Task: estimate the HSEsol result for Ba2Mg6Si2Ge (Ima2).
Answer: theoretical E_g 0.00 eV

Task: estimate the PET-OMat-S (machine-learned potential) result for ordered HgS0.25Te0.75 (P3m1).
Answer: stiffness matrix element C44 11.86 GPa, VRH Poisson's ratio 0.336, polycrystalline P-wave velocity 2.688 km/s, aggregate shear-wave velocity V_S 1.337 km/s and Debye temperature from elastic constants 137.4 K

Task: estimate the PBEsol+DMFT result for NaRhBr6 (R-3).
Answer: largest long-lived d-shell local moment in the paramagnetic state 0.112 μB, largest instantaneous d-electron local moment 1.245 μB and quasiparticle mass enhancement 1/Z 1.034

Q: What does DFT-LDA give for B1 uranium arsenide?
A: The density of electronic states g(E) within roughly 0.2 eV on either side of the Fermi level is 3.253 states/eV per atom, the Fermi-surface average of v_F is 1.172 10⁵ m/s, the spin polarization near the Fermi level is 68.19 %, the arithmetic mean of the Voigt and Reuss shear moduli is 45.50 GPa, the VRH Young's modulus is 119.8 GPa and the stiffness matrix element C11 is 315.6 GPa.

Task: estimate the r2SCAN meta-GGA result for Y5CoHg4 (P4/mmm).
Answer: density of electronic states g(E) within roughly 0.2 eV on either side of the Fermi level 0.694 states/eV per atom, spin polarization near the Fermi level 2.79 % and maximum atom-resolved spin moment 1.633 μB

Task: estimate the r2SCAN+SOC result for rock-salt indium nitride (Fm-3m).
Answer: mean atomic volume 12.7 A^3/atom
Measurements on InN (P63mc) find a volume of 15.39 Å³/atom (diffraction).

Task: estimate the DFT (PBEsol) result for Ga3Al2P4Sb (R3m) (-0.75% biaxial strain in the (11-20) plane).
Answer: theoretical E_g 0.00 eV

Task: estimate the PET-MAD-S 1.6 (machine-learned potential) result for K2PbSnGeS4 (Cm).
Answer: K_0 26 GPa

Task: estimate the HSE06+D3 result for As2OS2 (C2/m).
Answer: average distance from the As site to its first coordination shell 2.315 Å

Task: estimate the SCAN result for ordered Sn0.5Ge0.5Pb2 (Cm).
Answer: density of electronic states g(E) within roughly 0.2 eV on either side of the Fermi level 0.197 states/eV per atom

Task: estimate the HSE06 hybrid DFT result for EuHg (Pm-3m) (relaxed from Pnma).
Answer: spin polarization near the Fermi level 0.03 % and maximum atom-resolved spin moment 7.032 μB

Task: estimate the HSE06+D3 result for tungsten diselenide (WSe2) (P-6m2).
Answer: theoretical E_g 1.64 eV
Experiment gives WSe2 (P63/mmc) a band gap of 1.2 eV (indirect).

Task: estimate the r2SCAN meta-GGA result for Ir8Ni (I4/mmm) (biaxial ε_∥ = -1%, (110) plane).
Answer: density of electronic states g(E) within roughly 0.2 eV on either side of the Fermi level 1.055 states/eV per atom, E_strained − E_unstrained 5.388 meV per atom and average of the two in-plane principal stresses (tension taken as positive) -6.281 GPa

Task: estimate the r2SCAN meta-GGA result for Ti3Co2Cu (P4/mmm).
Answer: density of electronic states g(E) within roughly 0.2 eV on either side of the Fermi level 1.161 states/eV per atom

Task: estimate the SCAN+rVV10 result for UAuAs2 (P4/nmm).
Answer: density of electronic states g(E) within roughly 0.2 eV on either side of the Fermi level 1.865 states/eV per atom, spin polarization near the Fermi level 88.75 % and maximum atom-resolved spin moment 2.166 μB

Task: estimate the HSE06 hybrid DFT result for CsSnI3 (Cmcm).
Answer: theoretical E_g 2.39 eV